HfZr2TiO8 in Pm by PET-MAD-S 1.6 (machine-learned potential) → volume 11 Å³/atom
WZ GaAs, -2.25% uniaxial deformation along [11-20] by bond-order (force field) (remark: without LO-TO splitting) → highest zone-center phonon frequency 314 cm-1; vs expt.: GaAs (P63mc): highest zone-centre phonon 267 cm⁻¹ (nanostructure, Raman scattering at room temperature)
CsCl-type TaRu by r2SCAN → volume 16 Å³/atom; vs expt.: volume 16.19 Å³/atom (diffraction)
InGaAl2N4 in No. 8 by vdW-DF2 → volume 13 Å³/atom
NiIn2 in No. 225 by r2SCAN → formation energy -0.2 eV/atom
BaZrTe6 in No. 38, (001) biaxial strain, ε_∥ = +1.5%, ε_⊥ = 0 by PBE+D3(BJ) (remark: doubtful) → density of states within about 0.2 eV of the Fermi level 0.396 states/eV per atom
GeTa3C3Sn in R3m by PBEsol → formation energy 0.4 eV/atom
layered perovskite Sr2MoO4 in No. 139, +1.6% isotropic strain within the (100) plane by PBEsol → calculated band gap 0.0 eV; vs expt.: unstrained Sr2MoO4 (I4/mmm): band gap 0 eV (a metal, no gap)
Cs4RhCuC4 in P-3m1, +4.5% biaxial strain in the (11-20) plane by vdW-DF → volume 32 Å³/atom
ordered PbS0.2Te0.8 in No. 139, -1% isotropic strain within the (001) plane by PBEsol → calculated smallest direct gap 0.210 eV
CuIn2SnO6 in P-6m2, -1% biaxial strain in the (0001) plane by r2SCAN → volume 12 Å³/atom
L12 Ni3Si by LDA → Poisson's ratio (Hill average) 0.295, longitudinal speed of sound in a polycrystal 7.167 km/s, transverse speed of sound in a polycrystal 3.866 km/s, elastic Debye temperature 595.0 K